formula & symmetry & case & method & remark & result & expt. \\
\hline
rhombohedral TiHf$_{4}$C$_{2}$N$_{3}$ & R3m, #160 & uniaxial [0001] strain of +1.5% & PBE & - & average DOS within approximately ±0.2 eV of the Fermi level 0.262 states/eV per atom & - \\
tetragonal ordered BaHf$_{0.5}$Zr$_{0.5}$P$_{2}$ & P4mm, #99 & (001) biaxial strain, ε = +2% & PBEsol & - & strain perpendicular to the (001) plane -1.107 % & - \\
monoclinic ordered Sn$_{0.25}$Si$_{0.75}$O$_{2}$ & C2/m, #12 & at p = 9 GPa & PBEsol & - & hole effective mass (harmonic mean over directions) 1.276 m_e & - \\
rhombohedral ordered LiTa$_{0.5}$Nb$_{0.5}$O$_{3}$ & R-3, #148 & at p = 3 GPa & PBE & - & a-axis length 5.171 Å; unit-cell parameter c 13.78 Å; mass per unit volume 5.989 g cm⁻³; average nearest-neighbour interatomic distance 1.980 Å; minimum first-shell coordination distance d$_{min}$ of Li 1.978 Å; maximum distance from Li to its first-shell neighbors 1.978 Å & - \\
hexagonal ReMoS$_{2}$Te$_{2}$ & P-6m2, #187 & - & r2SCAN & doubtful: it includes the strain energy of another functional's geometry & E$_{form}$ -0.26 eV atom⁻¹ & - \\
Ta2O5 & Pmmn & - & LDA & - & E$_{form}$ -3.19 eV atom⁻¹ & Ta2O5 (phase not stated): formation enthalpy = -489 kcal/mol (298 K) \\
monoclinic WSiC$_{2}$ & Pm, #6 & uniaxial [010] strain of +1.5% & PBE & - & volume per atom 11.9 Å³/atom & - \\
SrCu2B2O6 & I4/mcm & - & LAK & not the ground state & largest atomic spin magnetic moment 0.664 Bohr magnetons & - \\
Sn4S5Se3 & Cm & at 4 GPa & r2SCAN+rVV10 & - & calculated E$_{g}$ (direct) 0.816 eV & SnS1.25Se0.75 (alloy, P-3m1) at ambient pressure: optical gap = 1.71 eV (300 K, piezoreflectance) \\
HgZnS2 & Cm & -1.5% biaxial strain in the (010) plane & r2SCAN & - & calculated E$_{g}$ (direct) 0.998 eV & - \\
rock-salt CdTe & Fm-3m, #225 & uniaxial [110] strain of -0.75% & PBE & - & average DOS within approximately ±0.2 eV of the Fermi level 0.439 states/eV per atom; ⟨v$_{F}$⟩ 5.452 10⁵ m/s & - \\
tetragonal Mo$_{2}$CeCSi$_{2}$ & P4/mmm, #123 & - & PW91 & doubtful & average DOS within approximately ±0.2 eV of the Fermi level 0.783 states/eV per atom & - \\
orthorhombic SnCa & Cmcm, #63 & - & WC & - & average DOS within approximately ±0.2 eV of the Fermi level 0.484 states/eV per atom; Drude ħω_p (rms average over x, y and z) 3.172 eV; orientation-averaged ρλ product 25.60 10⁻¹⁶ Ω m² & - \\
rhombohedral Cr$_{3}$TaSi$_{4}$ & R3, #146 & uniaxial [0001] strain of +1% & revPBE & - & volume per atom 13.4 Å³/atom & - \\
orthorhombic Hf$_{2}$PbBaO$_{6}$ & Pmm2, #25 & uniaxial [001] strain of +1.6% & MACE-MPA-0+D3(BJ) (machine-learned potential) & - & energy relative to the unstrained structure 2.497 meV/atom; uniaxial tensile stress (negative in compression) 3.269 GPa & - \\
Rh2O3 & R-3c & - & HSE06@PBE & - & calculated E$_{g}$ (direct) 2.223 eV & Rh2O3 (III, Pbca): band gap = 1.2 eV \\
monoclinic FeRuS$_{4}$ & P2/m, #10 & (010) biaxial strain, ε = +1% & HSE06 & - & calculated energy gap 1.83 eV & - \\
monoclinic SnCSi$_{2}$O$_{8}$ & C2, #5 & (001) biaxial strain, ε = -0.75% & PBE & - & volume per atom 12.6 Å³/atom & - \\
GaAlB2N4 & P3m1 & - & SevenNet-0 (machine-learned potential) & - & Hill shear modulus 113.8 GPa; modulus of elasticity (Hill average) 297.6 GPa; single-crystal elastic constant C11 394.4 GPa; single-crystal elastic constant C12 196.0 GPa; single-crystal elastic constant C13 140.4 GPa; single-crystal elastic constant C33 593.6 GPa & - \\
orthorhombic AlGa$_{2}$B$_{2}$N$_{5}$ & Imm2, #44 & (001) biaxial strain, ε = -2.4% & rVV10 & - & lowest zone-centre optic mode frequency (negative when imaginary) 144.4 cm⁻¹ & - \\
orthorhombic NbTiO$_{4}$ & Cmmm, #65 & (001) biaxial strain, ε = +3% & SevenNet-0 (machine-learned potential) & - & volume per atom 11.9 Å³/atom & - \\
rhombohedral AlInO$_{3}$ & R32, #155 & - & PBEsol & - & conduction-band effective mass 0.25 m_e & - \\
orthorhombic Cu$_{7}$Ag$_{2}$NiPt$_{2}$ & Pmm2, #25 & (001) biaxial strain, ε = +1% & SevenNet-l3i5 (machine-learned potential) & - & volume per atom 13.6 Å³/atom & - \\
hexagonal AlB$_{2}$ & P6/mmm, #191 & (0001) biaxial strain, ε = -4.5% & PBE & - & calculated energy gap 0.00 eV & - \\